First-principles data

MnNi<sub>3</sub>La<sub>2</sub>Ge<sub>4</sub> in P-4m2 | PBEsol+SOC | net magnetization: 0.28 μB/atom
VPd3 in P63/mmc, -0.75% biaxial strain in the (0001) plane | rVV10 | net magnetization: 0.27 μB/atom
Zn<sub>2</sub>CoFe<sub>5</sub> in Pbam | BEEF-vdW | net magnetization: 1.76 μB/atom
L21 AlCo<sub>2</sub>Nb, magnetic moments in a 120° spiral | DFT (PBEsol) | net magnetization: 0.00 μB/atom; vs lab value: AlCo2Nb (Fm-3m): saturation moment per atom 0.338 μB (at 4.2 or 5 K)
InCoY<sub>3</sub>S<sub>7</sub> in P6<sub>3</sub> | hybrid DFT (HSE06) (remark: doubtful: the run may have ended in a false, metastable or unconverged electronic or spin state) | net magnetization: 0.08 μB/atom
Ga<sub>2</sub>PdCo<sub>2</sub>IrMn<sub>2</sub> in P-4m2, +2.4% isotropic strain within the (001) plane | DFT (r2SCAN) | net magnetization: 1.21 μB/atom
MnSO4 in Cmcm, +3% shear strain between [010] and [100] | LDA+U | net magnetization: 0.83 μB/atom
Fe<sub>2</sub>USi<sub>2</sub> in I4/mmm, +1.5% isotropic strain within the (001) plane | LDA (VWN) | net magnetization: 0.00 μB/atom
W<sub>4</sub>CrNbCN<sub>5</sub> in Pm | DFT (PBEsol) | net magnetization: 0.17 μB/atom
PtFe in R-3m | SCAN | net magnetization: 1.65 μB/atom; vs lab value: PtFe (P4/mmm): saturation moment per atom 1.7 μB (magnetization)
CrMn<sub>2</sub>SiS<sub>6</sub> in R3, cell parameters taken from Mn<sub>2</sub>CrGeS<sub>6</sub> | hybrid DFT (HSE06) | net magnetization: 1.20 μB/atom
GdSF in P4/nmm | DFT (PBEsol) | net magnetization: 2.33 μB/atom
AlCo<sub>6</sub>Mg<sub>5</sub> in Immm | DFT (PBEsol) | net magnetization: 0.27 μB/atom
NbCo4Ti5 in P4/mmm | DFT (r2SCAN) | net magnetization: 0.35 μB/atom
Ru<sub>2</sub>NpGe<sub>2</sub> in I4/mmm | DFT (PBEsol) | net magnetization: 0.72 μB/atom
CoAu5 in P4/mmm, +1.5% biaxial strain in the (001) plane | OFR2 | net magnetization: 0.31 μB/atom
Co<sub>4</sub>IrTa in F-43m, +1.5% (001) biaxial strain, out-of-plane dimension fixed | DFT (r2SCAN) | net magnetization: 1.27 μB/atom
NiPt<sub>2</sub>Mn<sub>3</sub>Fe<sub>2</sub> in Pmm2 | DFT (r2SCAN) | net magnetization: 2.34 μB/atom
LaMnSiN in P4/nmm | BEEF-vdW | net magnetization: 0.35 μB/atom
CoNi4Al5 in P3m1 | MS1 | net magnetization: 0.21 μB/atom
Ni<sub>3</sub>Co<sub>3</sub>FeMn in C2/m | DFT (PBEsol) | net magnetization: 1.36 μB/atom
LaCuSb2O7Cl in P4/mmm, at 12 GPa | DFT (r2SCAN) | net magnetization: 0.09 μB/atom
AgNi<sub>3</sub> in Pmm2 | PBEsol+SOC | net magnetization: 0.40 μB/atom
L12 GaFe<sub>3</sub>, +2% [110] uniaxial strain, lateral dimensions fixed | SCAN | net magnetization: 1.83 μB/atom
VMo2PtTe8 in P2/m | r2SCAN+rVV10 | net magnetization: 0.15 μB/atom
Al<sub>4</sub>Co<sub>5</sub>Fe in P4/mmm, under 20 GPa pressure | mBEEF | net magnetization: 0.55 μB/atom
SnCoO<sub>3</sub> in R-3 | BEEF-vdW | net magnetization: 0.60 μB/atom
CoRh6Au in P4/mmm | DFT (r2SCAN) (remark: not the ground state) | net magnetization: 0.00 μB/atom
UNa<sub>2</sub>O<sub>3</sub> in C2/m | r2SCAN+SOC | net magnetization: 0.32 μB/atom
Zn<sub>2</sub>CdMn in I4/mmm | HSE12s | net magnetization: 0.00 μB/atom
InPtMn<sub>2</sub> in F-43m, cell parameters taken from Mn<sub>2</sub>CoIn | SOGGA | net magnetization: 0.16 μB/atom; vs lab value: unstrained InPtMn2 (inverse tetragonal Heusler, I-4m2): saturation moment per atom 0.4 μB (1.8 K, magnetometry)
GaAlCo<sub>4</sub>Fe<sub>2</sub> in P4/nmm | DFT (PBEsol) | net magnetization: 1.24 μB/atom